Compound  Space group  System  Method  Calculated bandgap [eV]  expt.
cesium lithium zinc telluride (CsLiZnTe2)  P3m1  -  CAM-B3LYP  4.06  -
Rb2PdAgF6  Fm-3m  -  DFT (PBEsol)  0.00  -
Zr-Au compound Zr3Au  P4/mmm  -  HSE06 hybrid DFT  0.00  Zr3Au (Pm-3n): band gap 0 eV (a metal, no gap)
pirquitasite (silver zinc tin sulfide)  I-4  -  HISS  2.30  -
hexagonal lithium peroxide  -  -  r2SCAN meta-GGA  2.83  optical gap 3.0 eV (powder, 295 K, UV/Vis diffuse reflectance)
CaClI  C2/m  -  HSE06+D3  5.37  -
lithium hexafluorohafnate (Li2HfF6)  P-31m  -  DFT-LDA  7.53  -
ordered Cd0.75Zn0.25Te  Amm2  uniaxially strained by +1.5% along [100]  PBE0-1/3  2.74  -